First-principles data

Calculations on a (0001) film of Ce2O3 (about 12 Å thick) with GGA-PBEsol yield an E_vac − EF of 2.62 eV.
With DFT-LDA, we obtain for the (100) face of Al2 Ca3 Ga1 Sb1 (space group Imm2) (4.3 Å film) an E_vac − EF of 3.69 eV.
Calculations on the (010) face of Al2 Ni3 Sb2 (space group Cm) (7.9 Å film) with r²SCAN yield an E_vac − EF of 4.66 eV.
Calculations on the (11-20) face of Mo1 P1 (space group P-6m2) (8.0 Å film) with vdW-DF-C09 yield an E_vac − EF of 4.59 eV.
Calculations on the (100) face of Cs4 F1 P1 (space group Pmn21) (8.5 Å film) with WC (remark: doubtful) yield an E_vac − EF of 0.80 eV.
With GGA-PBE, we obtain for the (100) face of O2 Rh1 (space group P42/mnm) (8.9 Å film) an E_vac − EF of 6.40 eV.
With DFT-LDA, we obtain for a sheet of graphite (C) (space group P63/mmc) (5 layers) an E_vac − EF of 4.52 eV. In the lab, C (graphene, P63/mmc) shows a work function of 4.6 eV (monolayer).
Calculations on a (111)-cut slab of Au1 Ga2 (about 7 Å thick, with Ge for the outermost Ga) with r²SCAN yield an E_vac − EF of 4.63 eV.
With GGA-PBE, we obtain for an ultrathin sheet of Se3 Te1 Ti1 W1 (remark: doubtful) an E_vac − EF of 5.16 eV.
With PBE+D3(BJ), we obtain for an ultrathin sheet of 2H-TaS2 (space group P63/mmc) (3 layers) an E_vac − EF of 5.93 eV. Experiment gives TaS2 (P63/mmc) a work function of 5.6 eV.
With DFT-LDA, we obtain for the (110) face of Ni1 W1 (space group P4/mmm) (3.7 Å film) an E_vac − EF of 4.69 eV.
Calculations on the (001) face of ordered In0.5Ga0.5Bi (space group P-4m2) (19.0 Å film) with DFT-LDA (remark: doubtful: the k-mesh, or the interpolation on it, may be too coarse) yield an E_vac − EF of 4.60 eV.